First-principles data

| compound | symmetry | system | functional | remark | theoretical energy gap [eV] | experiment |
|---|---|---|---|---|---|---|
| GaCd<sub>2</sub>AgTe<sub>4</sub> | I-42m, #121 | - | HSEsol+SOC | - | 0.98 | - |
| Au | Fm-3m | +1.5% uniaxial strain along [111], other dimensions held | HSE06 | - | 0.00 | unstrained Au (Fm-3m): band gap = 0 eV (a metal, no gap) |
| B-V<sub>2</sub>O<sub>5</sub> | C2/c, #15 | +4.5% biaxial strain in the (010) plane, other dimensions held | HSE06 | - | 2.60 | unstrained V2O5 (orthorhombic layered (Pmmn)): optical gap = 2.3 eV (single crystal, 300 K, transmission EELS) |
| PtMoTiHf | P4mm, #99 | - | HSE06 | - | 0.00 | - |
| SnMn<sub>2</sub>Se<sub>4</sub> | Cmmm, #65 | - | HISS | - | 1.23 | - |
| TiSi<sub>2</sub>C<sub>3</sub> | P3m1, #156 | - | HSE06 | - | 1.97 | - |
| BeZn5Se6 | P3m1 | - | DD-RSH-CAM | - | 3.28 | - |
| In<sub>2</sub>Rh<sub>4</sub>NbTa<sub>3</sub> | Amm2, #38 | +0.8% biaxial strain in the (010) plane | r2SCAN | - | 0.00 | - |
| 2H-AlN | - | +0.75% shear strain between [0001] and [1-100] | PBE0 | - | 6.50 | unstrained AlN (2H, P63mc): band gap = 6.2 eV (300 K) |
| Sn<sub>4</sub>HgCd<sub>3</sub>S<sub>4</sub> | Cm, #8 | +2% uniaxial strain along [001], other dimensions held | r2SCAN | - | 0.00 | - |
| InAl2N3 | P-3m1 | +1.6% uniaxial strain along [11-20] | WC | - | 2.34 | - |
| MgCaTe<sub>2</sub> | P4/mmm, #123 | - | B1WC | - | 0.91 | - |
| CdLi<sub>2</sub>I<sub>4</sub> | P-42m, #111 | -1.2% biaxial strain in the (001) plane | r2SCAN | - | 3.09 | - |
| SnPbGe2Si8 | P1 | - | PBEsol | doubtful: it relaxed to a cell whose proportions differ from the given one's by over 8% | 0.11 | - |
| PbHg4S5 | Imm2 | - | evGW0@r2SCAN | - | 1.32 | - |
| IrCsO<sub>2</sub> | P-3m1, #164 | - | HSE06 | - | 2.33 | - |
| InNaCs<sub>2</sub>I<sub>4</sub> | P2/m, #10 | +3% biaxial strain in the (001) plane | r2SCANh | - | 3.49 | - |
| BiAlO<sub>3</sub> | C2/m, #12 | - | HSE06 | - | 3.61 | - |
| PdAgH<sub>3</sub> | P6<sub>3</sub>/mmc, #194 | on the lattice of KPdH3 | r2SCAN | - | 0.00 | - |
| Hf<sub>2</sub>Na<sub>2</sub>O<sub>5</sub> | C2/m, #12 | -0.75% uniaxial strain along [100] | HSE06 | - | 5.03 | - |
| PbIr | P6<sub>3</sub>/mmc, #194 | - | HSE06 | - | 0.00 | - |
| SiO<sub>2</sub> | P6<sub>3</sub>22, #182 | - | HSE06 | - | 7.30 | SiO2 (amorphous, fused silica): band gap = 9.0 eV (298 K) |
| AlIn<sub>6</sub>As<sub>6</sub>Sb | R3m, #160 | at 1 GPa | HISS+SOC | doubtful: the gap is so narrow that the bands may be crossed or inverted | 0.12 | - |
| Al3P2As | P3m1 | at 3 GPa | N12-SX | - | 2.05 | - |